crystal	space group	case	theory	volume [Å³/atom]	expt.
monoclinic Zr₂TiPd₂Ni₂As₄	Pm	-	r²SCAN	16.6	-
β-SnS	-	-	rVV10	25.4	SnS (Pnma): volume 24.31 Å³/atom (diffraction)
cubic CdO	Pm3̄m	under an applied pressure of 12 GPa	M06-SX	11.4	CdO (Fm-3m) at ambient pressure: volume 12.94 Å³/atom (diffraction)
B2 PtAl	-	-	AM05+SOC	14.3	-
Cu2ZnGeTe4	Fmm2	-	r²SCAN	27.2	-
rhombohedral Co₂Ni₂Cu	R3m	-	EAM (force field)	11.2	-
monoclinic Sc₂Ge₂Te₇	C2/m	-	PET-OMAD-S (machine-learned potential)	33.9	-
orthorhombic AuIn₂	Pnma	-	GGA-PBEsol	21.8	AuIn2 (Fm-3m): volume 22.91 Å³/atom (diffraction)